First-principles data

When NiCo2Si6 (P-3m1) is calculated with GGA-PBEsol, the density of states within about 0.2 eV of the Fermi energy is 0.225 states/eV per atom.

When Pt substituting for Pd in CsCl-type LiPd (Pm-3m) (1 in 16) is calculated with vdW-DF2, the density of states within about 0.4 eV of the Fermi energy is 0.293 states/eV per atom.

When a neutral Si vacancy in NbSiC2 (R3m) (28-atom cell) is calculated with AM05, the density of states within about 0.4 eV of the Fermi energy is 0.295 states/eV per atom.

When a neutral P interstitial in GaAl5P3As3 (P3m1) (48-atom cell) is calculated with GGA-PBEsol, the calculated ε(lowest unoccupied) − ε(highest occupied) is 0.000 eV.

We ran GGA-PBE on monoclinic Sr₂Zr₂Ir₄Ga (C2/m) and found that its density of states within about 0.4 eV of the Fermi energy is 0.598 states/eV per atom.

When monoclinic GeSi₂O₆ (C2) is calculated with MACE-MPA-0 (machine-learned potential), the cell volume per atom is 14 Å³/atom.

Measurements on Mg0.5Zn0.5O (alloy, P63mc) find a band gap of 4.5 eV (film). We ran LDA on a (010) slab of orthorhombic ordered Mg₀.₅Zn₀.₅O (Pmc2₁) (16.8-Å-thick slab) and found that its calculated direct band gap is 1.799 eV.

Experimentally, bulk YTaO4 (C2/c) has an optical gap of 5.0 eV (single crystal, absorption edge from Tauc plots of polarized transmittance). When a (010) slab of M'-yttrium tantalate (P2/c) (11.1-Å-thick slab) is calculated with LDA, the calculated direct band gap is 4.070 eV.

We ran LDA on rhombohedral GeSb₂Se₂Te₂ (R3m) (remark: doubtful: the gap is so narrow that the bands may be crossed or inverted) and found that its calculated direct band gap is 0.096 eV.

In experiments on SnO2 (P42/mnm), the electron affinity is 4.9 eV. We ran PBE+D3(BJ) on a (100) slab of rutile tin dioxide (12.1-Å-thick slab) and found that its conduction band minimum below the vacuum level is 7.0 eV.

Experimentally, BaMn2P2 (ThCr2Si2-type tetragonal, I4/mmm) has an ordered moment of 4.2 μB (powder, for Mn, neutron diffraction). We ran GGA-PBEsol on tetragonal BaMn₂P₂ (I4/mmm) and found that its density of states within about 0.4 eV of the Fermi energy is 0.716 states/eV per atom, its spin polarization near EF is -34.79 % and its maximum atom-resolved spin moment is 1.363 μB.

We ran Tersoff (force field) on the (11-20) surface of CSi3 (P3m1) (5.0 Å film) and found that its γ_surf is 1.1 J m-2.

When a neutral germanium self-interstitial in phenacite-type germanium nitride (supercell of 28 atoms, under germanium-rich conditions) is calculated with MACE-MPA-0 (machine-learned potential), the E_f is 3.3 eV.

When Sb (R-3m) is measured, the volume is 30.20 Å³/atom (diffraction). We ran GGA-PBEsol on rhombohedral Sb (R-3m) and found that its cell volume per atom is 30 Å³/atom.

We ran GGA-PBE on normal spinel magnesium indium oxide and found that its enthalpy of formation is -1.8 eV/atom.

When a sheet of Al3BN4 is calculated with revPBE, the conduction band minimum below the vacuum level is 2.3 eV.

When trigonal ordered Ge₀.₇₅Sn₀.₂₅ (P3m1) is calculated with r²SCAN, the cell volume per atom is 26 Å³/atom.

When C15 HfZn₂ is calculated with SCAN (remark: doubtful), the density of states within about 0.4 eV of the Fermi energy is 0.868 states/eV per atom.

When the (11-20) surface of CuPt-ordered InAlP2 (R3m) (6.0 Å film) is calculated with LDA (remark: doubtful: it includes the strain energy of another functional's geometry), the γ_surf is 0.9 J m-2.

When a (111) slab of cubic cesium tin(IV) iodide (Fm3̄m) (6.7-Å-thick slab) is calculated with HSE03, the calculated band gap is 1.2 eV.

When aluminum-site mercury (site 7 of 7) in rhombohedral Al₇P₂As₅ (R3m) (substitution level 1/28) is calculated with GGA-PBE (remark: doubtful: the moment doesn't fit the electron count, so bands are partly filled on this k-mesh), the total magnetization of the cell is 0.556 μB and the maximum atom-resolved spin moment is 0.068 μB.

When a neutral Ga-on-Se antisite (site 5 of 6) in a sheet of In5GaSe6 (36-atom cell) is calculated with r²SCAN, the total magnetization of the cell is 1 μB and the maximum atom-resolved spin moment is 0.123 μB.

We ran GGA-PBEsol on a (010) slab of monoclinic GaAlAsP (Cm) (17.7-Å-thick slab) and found that its γ_surf is 0.8 J m-2.

When tetragonal CaLa (P4/mmm) is calculated with GGA-PBE, the crystallographic density Dx is 3.777 g/cm³, the ⟨dNN⟩ is 3.708 Å, the mean bond length at the Ca site for 12-fold coordination is 3.823 Å and the mean bond length at the La site for 12-fold coordination is 3.823 Å.

We ran GGA-PBE on a (010) slab of orthorhombic HfWO₄ (Cmmm) (10.5-Å-thick slab) and found that its WF is 3.4 eV.

We ran SevenNet-0 (machine-learned potential) on tin-site indium (site 1 of 3) in monoclinic ordered Sn₀.₇₅Ge₀.₂₅O₂ (P2) (substitution level 1/6) and found that its substitution energy is 1.4 eV.

When a (112̄0) slab of trigonal InAlSbAs (P3m1) (6.6-Å-thick slab) is calculated with vdW-DF-C09 (remark: doubtful: it includes the strain energy of another functional's geometry), the γ_surf is 0.7 J m-2.

We ran GGA-PBE on a (100) slab of tetragonal Mg₂SnSiN₄ (I4̄) (7.1-Å-thick slab) and found that its WF is 5.4 eV.

We ran GGA-PBE on a neutral platinum-on-sulfur antisite in a sheet of PtSSe (vs. pure elements, 36 atoms/cell) (remark: doubtful: it includes the strain energy of another functional's geometry) and found that its E_f is 2.1 eV.

When a (100) slab of tetragonal HfNi₂Si₂ (I4/mmm) (5.6-Å-thick slab) is calculated with GGA-PBE, the WF is 4.4 eV.

When a neutral Te vacancy (site 1 of 2) in IrSeTe (R3) (24-atom cell) is calculated with vdW-DF-C09, the density of states within about 0.4 eV of the Fermi energy is 0.571 states/eV per atom.

We ran r²SCAN on a neutral vacant oxygen site (site 2 of 8) in triclinic SnSi₂GeO₈ (P1) (vs. pure elements, 24 atoms/cell) and found that its E_f is 3.8 eV.